crystal; symmetry; case; functional; remark; result; expt.
SiC (silicon carbide); P3m1; uniaxial strain ε = +1.5% along [11-20]; HSE06 hybrid DFT; without LO-TO splitting; highest Γ-point phonon frequency 953 cm⁻¹; unstrained SiC (3-layer polytype, F-43m): highest zone-centre phonon = 795 cm⁻¹ (Raman)
ZrMo2O8; C2/c; -1% uniaxial strain along [100]; HISS; -; theoretical Eg 5.1 eV; -
TiAlN2; I4_1/amd; -; PET-OMat-S (machine-learned potential); -; atomic volume 9 A^3/atom; -
TiVC; Pmn2_1; -; DFT (PBEsol); -; atomic volume 12 A^3/atom; -
Nb5Ir; Cmmm; -; PET-OMat-S (machine-learned potential); without LO-TO splitting; highest Γ-point phonon frequency 240 cm⁻¹; -
Sr4CuAu; P4/mmm; -; DFT-LDA; -; atomic volume 33 A^3/atom; -
Hf2S4Br3Cl; P1; -; r2SCAN+D3(BJ); doubtful; electron effective mass m* 2.50 m_0; -
LaInAlGe2; P3m1; -; DFT (PBEsol); -; ρλ along the c-axis 93.41 10⁻¹⁶ Ω m²; -
In2Si4O11; P-1; -; evGW0@r2SCAN; -; theoretical lowest direct band-gap energy E_dir 5.295 eV; -
TiAl2; P2_1/m; in the unit cell of NiAl2; DFT (PBEsol); -; "electronic DOS in a window of about ±0.2 eV centered on the Fermi energy 0.785 states/eV per atom; intraband plasma frequency ωp (isotropic average) 4.379 eV; (ρλ)_avg over directions 10.10 10⁻¹⁶ Ω m²"; -
BaCuSbSe3; P2_1/m; -; PET-MAD-S 1.6 (machine-learned potential); without LO-TO splitting; highest Γ-point phonon frequency 183 cm⁻¹; -
CoAuSn2; P-3m1; -; DFT (PBEsol); -; "(ρλ)_avg over directions 10.15 10⁻¹⁶ Ω m²; ρ0λ within the basal plane 7.908 10⁻¹⁶ Ω m²; ρλ along the c-axis 23.51 10⁻¹⁶ Ω m²; Poisson's ratio νH in the Hill approximation 0.324; vL (polycrystal) 4.129 km/s; transverse sound velocity vt of the polycrystalline aggregate 2.109 km/s"; -
Nb2CN; Amm2; -; r2SCAN meta-GGA; -; electronic DOS in a window of about ±0.4 eV centered on the Fermi energy 0.365 states/eV per atom; -
Ca4AsTe2Cl; I4/mmm; -; AK13; -; electron effective mass m* 0.49 m_0; -
Ba2La2InGa3Al4; I4mm; -; SG4; -; theoretical Eg 0.0 eV; -
MnRuPdAl; F-43m; in the unit cell of MnRuNiAl; DFT (PBEsol); -; lowest zone-center optical phonon frequency (negative if imaginary) 224.5 cm⁻¹; -